In the lab, NaNbO3 (Pm-3m) shows a volume of 12.24 Å³/atom (diffraction). With LDA, we obtain for cubic perovskite NaNbO3 a volume of 12 Å³/atom. With LDA, we obtain for tetragonal scandium tantalum oxide ScTaO4 (P-4m2, no. 115) (at a pressure of 4 GPa) a volume of 10 Å³/atom. When CsCl (Fm-3m) is measured, the volume is 43.24 Å³/atom (diffraction). Calculations on rock-salt CsCl (Fm-3m, no. 225) with r2SCAN yield a volume of 43 Å³/atom. With MACE-MPA-0 (machine-learned potential), we obtain for rhombohedral ZnCdGe2O6 (R3, no. 146) a volume of 11 Å³/atom. Calculations on monoclinic intermetallic CoNiAl2 (P2/m, no. 10) (under biaxial strain of +0.75% in the (010) plane) with PBE yield a volume of 13 Å³/atom. Calculations on monoclinic Pb2Cd2SSe3 (Pm, no. 6) with PET-OMat-S (machine-learned potential) yield a volume of 26 Å³/atom. With PBEsol, we obtain for HfTiO4 (P4/mmm) a volume of 10 Å³/atom. With PBE, we obtain for trigonal indium gallium aluminum arsenide In3Ga3Al2As8 (P3m1, no. 156) a volume of 26 Å³/atom. Calculations on tetragonal ordered Zr0.75Ti0.25O2 (I-42m, no. 121) (under biaxial strain of +1.5% in the (001) plane) with PBE yield a volume of 12 Å³/atom. With PET-MAD-S 1.6 (machine-learned potential), we obtain for tetragonal ordered In0.25Al0.75Sb (P-4m2, no. 115) a volume of 31 Å³/atom. With PBE+rVV10L, we obtain for cubic scandium gallium carbide Sc3GaC (Pm-3m, no. 221) a volume of 18 Å³/atom. With PET-MAD-S 1.6 (machine-learned potential), we obtain for hexagonal tungsten molybdenum nitride W2Mo5N7 (P-6m2, no. 187) (under biaxial strain of +1% in the (0001) plane) a volume of 10 Å³/atom.